C₂₀H₂₀AsF₆O₄S₁₂ in P1̄ | rVV10 | lattice constant a: 5.542 Å | lattice constant b: 9.398 Å | lattice constant c: 15.69 Å | density: 2.000 g/cm³ | mean distance to the nearest neighbour: 1.353 Å | shortest distance from H to its first shell of neighbours: 1.093 Å; vs lab value: a = 5.752, b = 9.428, c = 15.874 Å (single crystal, 293 K, single-crystal X-ray diffraction, on the paper's own axes)
ZrSn₂PtS₈ in P3m1, +2% axial strain in the [11̄00] direction | HSE06 | calculated band gap: 1.3 eV
GdTe₂ in P4/nmm, uniaxial [001] strain of +2%, laterally clamped | HSE06 | spin polarisation near the Fermi level: 11.62 % | largest spin moment on one atom: 6.896 μB
ordered Ba₀.₅Ca₀.₅Cu₄P₂ in C2/m, +0.75% (100) biaxial strain | r2SCAN | lattice constant a: 7.840 Å | lattice constant b: 8.053 Å | lattice constant c: 7.603 Å | density: 5.807 g/cm³ | mean distance to the nearest neighbour: 2.424 Å | shortest distance from Ba to its first shell of neighbours: 3.294 Å